DFT results

At the DFT-PBEsol level, WSi5C6 in C222 shows a V/N of 10.9 Å³/atom.

According to DFT-r2SCAN, FeCo2Ir6 in P-31m (remark: not the ground state) has a V/N of 13.4 Å³/atom.

According to rVV10, AuYTe2 in R3m has a V/N of 34.4 Å³/atom.

According to TPSS, PbSn in R-3m has a V/N of 39.6 Å³/atom.

At the rMS-RPBEl level, TaZnGaAl in I-4m2 shows a V/N of 15.5 Å³/atom.

According to DFT-PBEsol, Zr2NiPb in P21/m has a V/N of 20.1 Å³/atom.

At the DFT-HSE06 level, ordered BeSn0.5Si0.5As2 in I-4 (-0.8% biaxial strain in the (110) plane) shows a V/N of 20.2 Å³/atom.

At the DFT-HSE06 level, K2SrMgBi2 in P-4m2 shows a V/N of 39.5 Å³/atom.

At the PET-OMat-S (machine-learned potential) level, ordered GaAs0.5Sb0.5 in Cm shows a V/N of 26.8 Å³/atom.

At the DFT (LDA) level, Cd2Hg2SeSTe2 in Pm shows a V/N of 29.2 Å³/atom.

According to SevenNet-l3i5 (machine-learned potential), Zr4CN3 in Cmmm has a V/N of 12.5 Å³/atom.

According to vdW-DF3-opt1, CuZn2Ga in P4/mmm has a V/N of 14.1 Å³/atom.

According to DFT-PBEsol, AuAsO4 in C2/c (remark: doubtful: it relaxed to a cell whose proportions differ from the given one's by over 8%) has a V/N of 15.7 Å³/atom.

According to DFT-PBEsol, zinc-blende InSb (-2% uniaxial strain along [110]) has a V/N of 34.3 Å³/atom. In the lab, unstrained InSb (F-43m) shows a volume of 34.12 Å³/atom (diffraction).

According to HSE12, La2NiN2 in I4/mmm has a V/N of 16.9 Å³/atom.

At the DFT-r2SCAN level, Ta3Nb3CN2 in P3m1 shows a V/N of 13.7 Å³/atom.